compound	symmetry	system	functional	calculated band gap [eV]	measured
trigonal CsPbBiI6	P312	-	HISS	3.57	-
orthorhombic BaCaCdTe3	Cmcm	-	r2SCAN0	3.14	-
In4AlP3Sb2	Imm2	-	TASK	0.97	-
trigonal AlPbO3	P-31m	-	HSE12	1.82	-
trigonal TaSi2C3	P3m1	keeping the TiSi2C3 lattice	TM	0.00	-
rhombohedral In2Ga3P4Sb	R3m	ε_biax = -1.6% in the (0001) plane	r2SCAN	0.00	-
hexagonal LaCuSb	P6_3mc	keeping the LaPtSb lattice	HSE06	0.00	-
tetragonal MgPt5As	P4/mmm	-	r2SCAN	0.00	-
Pd5AgS	P4/mmm	on the lattice of Pd5AgSe	optB88-vdW	0.00	-
cubic ZrPtGe	F-43m	P = 1.5 GPa	rMGGAC	1.19	-
rhombohedral BaCa2SeO6	R-3	-	PBE0	5.39	-
BaMgC2N4	P2/m	-	HSE06	3.87	-
ScGa2AlN4	P-4m2	-3% biaxial strain in the (110) plane	HSE06	3.57	-
β-GaSe	-	ε_biax = -1% in the (10-10) plane	DD-RSH-CAM	2.23	unstrained GaSe (P63/mmc): band gap 2.0 eV
rhombohedral TiNBr	R-3m	-	HSE06+D3(BJ)	1.37	-
hexagonal YTlSSe	P-6m2	-	LDA	1.00	-
orthorhombic TaMoRhPt	Pmmm	-	MN12-SX	0.00	-
orthorhombic HfZrPd2	Pmmm	-	SCAN+rVV10	0.00	-
rhombohedral Pb2O3	R-3	-	B3LYP+SOC	2.32	-
trigonal Sc2C	P-3m1	ε_biax = +0.5% in the (0001) plane	PBEsol	0.00	-
AlWCN	P3m1	-	OFR2	0.00	-
monoclinic InAl3AsSb3	Cm	P = 3 GPa	TASK	1.42	-
tetragonal ZrMo3C4	I4/mmm	-	PBEsol+DMFT	0.00	-
trigonal CaMgAu2In2	P-3m1	-	HSE06	0.00	-